Calculated properties

Q: What does PBEsol+U+D3(BJ)-ATM give for LuScCu2O2Se2 (space group P4mm)?
A: The mean atomic volume is 14 Å3/atom.

Q: What does hybrid DFT (HSE06) give for HfVSi2O7 (space group C2) (under 4.5 GPa pressure)?
A: The mean atomic volume is 11 Å3/atom.

Q: What does HSE06+D3(BJ) give for Cu2SbPS8 (space group C2)?
A: The mean atomic volume is 23 Å3/atom.

Task: estimate the HSE06+D3 result for InSe (space group C2/m) (-1.5% isotropic strain within the (100) plane).
Answer: mean atomic volume 27 Å3/atom

Task: estimate the PET-OMat-S (machine-learned potential) result for GaAl7N8 (space group Cmmm).
Answer: mean atomic volume 9 Å3/atom

Q: What does DFT (r2SCAN) give for BaLaS2F (space group P4/nmm) (+1% isotropic strain within the (100) plane)?
A: The mean atomic volume is 26 Å3/atom.

Q: What does DFT (PBEsol) give for ordered HgS0.5Te0.5 (space group R3m)?
A: The mean atomic volume is 30 Å3/atom.

Q: What does HSE06+D3 give for ScSBr (space group C2/m)?
A: The mean atomic volume is 29 Å3/atom.

Task: estimate the PET-OMAD-S (machine-learned potential) result for C11b Zr2Pd.
Answer: mean atomic volume 19 Å3/atom
In the lab, Zr2Pd (I4/mmm) shows a volume of 19.87 Å³/atom (diffraction).

Task: estimate the DFT (r2SCAN) result for In2CO (space group R-3m).
Answer: mean atomic volume 15 Å3/atom

Task: estimate the r2SCAN+rVV10 result for huanzalaite (MgWO4).
Answer: mean atomic volume 11 Å3/atom
As measured, it has a volume of 11.00 Å³/atom (diffraction).

Q: What does DFT (r2SCAN) give for Zn2Ga3AlO8 (space group R-3m)?
A: The mean atomic volume is 10 Å3/atom.

Q: What does BLYP give for Zr3Ag2PdAl3 (space group P-62m)?
A: The mean atomic volume is 19 Å3/atom.

Task: estimate the DFT (r2SCAN) result for Ga2S2Te (space group I4_1md) (+1.5% uniaxial strain parallel to [100]).
Answer: mean atomic volume 26 Å3/atom

Q: What does DFT (PBEsol) give for Fe3Co4Ga (space group P4/mmm)?
A: The mean atomic volume is 11 Å3/atom.

Q: What does PET-OMat-S (machine-learned potential) give for NaZnP (space group P4/nmm)?
A: The mean atomic volume is 19 Å3/atom.

Task: estimate the optB88-vdW result for HfNi6Sb (space group P4/mmm).
Answer: mean atomic volume 13 Å3/atom

Q: What does PET-OMat-S (machine-learned potential) give for GaSnO3 (space group P-31m)?
A: The mean atomic volume is 15 Å3/atom.

Q: What does HSE06+D3 give for CdI2-type VI2 (space group P-3m1) (-3% uniaxial strain along [1-100])?
A: The mean atomic volume is 33 Å3/atom.

Task: estimate the DFT (r2SCAN) result for HgZn2S2Te (space group P3m1).
Answer: mean atomic volume 24 Å3/atom

Q: What does DFT (PBEsol) give for MgSn5 (space group P-62m) (+1.5% uniaxial strain parallel to [0001])?
A: The mean atomic volume is 26 Å3/atom.

Q: What does PET-MAD-S 1.6 (machine-learned potential) give for AuAgSn4 (space group P4/mmm)?
A: The mean atomic volume is 26 Å3/atom.

Q: What does hybrid DFT (HSE06) give for SbAu3 (space group Pmmn)?
A: The mean atomic volume is 20 Å3/atom.

Task: estimate the DFT (r2SCAN) result for Sr2AlO3H (space group I4mm) (under 6 GPa pressure).
Answer: mean atomic volume 12 Å3/atom

Task: estimate the hybrid DFT (HSE06) result for BaMg3O4 (space group Cmmm).
Answer: mean atomic volume 12 Å3/atom

Task: estimate the HSE06+D3 result for CuBO2 (space group C2/c).
Answer: mean atomic volume 11 Å3/atom

Task: estimate the MACE-MPA-0 (machine-learned potential) result for HfAu4 (space group I4/m).
Answer: mean atomic volume 18 Å3/atom

Task: estimate the DFT (r2SCAN) result for Sr3Se2Te (space group P-3m1).
Answer: mean atomic volume 33 Å3/atom

Task: estimate the rVV10 result for hexagonal GaTe (-1.2% uniaxial strain parallel to [1-100]).
Answer: mean atomic volume 31 Å3/atom
Experiment gives unstrained GaTe (C2/m) a volume of 29.94 Å³/atom (diffraction).

Task: estimate the DFT (LDA) result for Ca8SnGeP2 (space group I4/mmm) (under 2 GPa pressure).
Answer: mean atomic volume 27 Å3/atom

Q: What does PBE0 give for KNaAg2C4N4 (space group P2/m)?
A: The mean atomic volume is 22 Å3/atom.

Task: estimate the HSE06+D3(BJ) result for paraguanajuatite (Bi2Se3).
Answer: mean atomic volume 27 Å3/atom
As measured, it has a volume of 28.38 Å³/atom (diffraction).